First-principles data

crystal  space group  case  method  remark  result  measured
ZrHfBa2Te6  #164  -  PBEsol  -  volume per atom 33.2 A^3/atom  -
Mo4ZrHfN6  #146  -  BLYP  -  D(E) averaged from about 0.4 eV below to about 0.4 eV above EF 0.422 states/eV per atom  -
TiPbO3  #221  lattice parameters set to PbZrO3 values  GW (G0W0@PBE)  -  computed energy gap 2.57 eV  -
SnSi3  #5  -  PBE  -  volume per atom 21.4 A^3/atom  -
PbZnPdRu  #99  (001) in-plane biaxial strain of +1.6%  PBEsol  -  wavenumber of the lowest-lying optical phonon at the Brillouin zone centre (negative if imaginary) 82.03 1/cm  -
AlNbTiC  #187  P-6m2 ordered phase, 33% dissimilar pairs  revPBE  doubtful: it includes the strain energy of another functional's geometry  energy relative to the P-3m1 ordering -22.64 meV/atom  -
NbAs  #194  -  PBE  -  volume per atom 17.7 A^3/atom  NbAs (I41md): volume = 17.39 Å³/atom (diffraction)
rock-salt ZnS  #225  -  r2SCAN  doubtful: it includes the strain energy of another functional's geometry  E − E(P3m1) 293.3 meV/atom  -
Zn3CdO4  -  two-dimensional (2D) nanosheet  HSE06  -  computed energy gap 2.40 eV  -
GaPb2SbO6  #123  (100) in-plane biaxial strain of +1%  PBEsol  -  strain energy 2.335 meV/atom; mean in-plane stress σ∥ (positive = tensile) 2.929 GPa  -
Rb3K3Ag2O2  P4mm  -  MACE-MPA-0 (machine-learned potential)  -  Voigt–Reuss–Hill shear modulus 10.33 GPa; VRH Young's modulus 24.65 GPa; energy relative to the P-4m2 ordering -1.784 meV/atom  -
W4SSe7  #156  (0001) in-plane biaxial strain of -1%  GFN1-xTB (tight binding)  -  strain energy 2.390 meV/atom; mean in-plane stress σ∥ (positive = tensile) -2.121 GPa  -
AlTiSc2O6  #123  -  r2SCAN  -  computed energy gap 0.00 eV  -
HfSi5N8  I-4  -  GFN1-xTB (tight binding)  -  CBM effective mass 4.35 mₑ  -
GaMn6O8  #166  -  r2SCAN  -  net magnetization 1.73 μB/atom  -
In2BAlN4  #82  -  PBEsol+D3  -  volume per atom 11.1 A^3/atom  -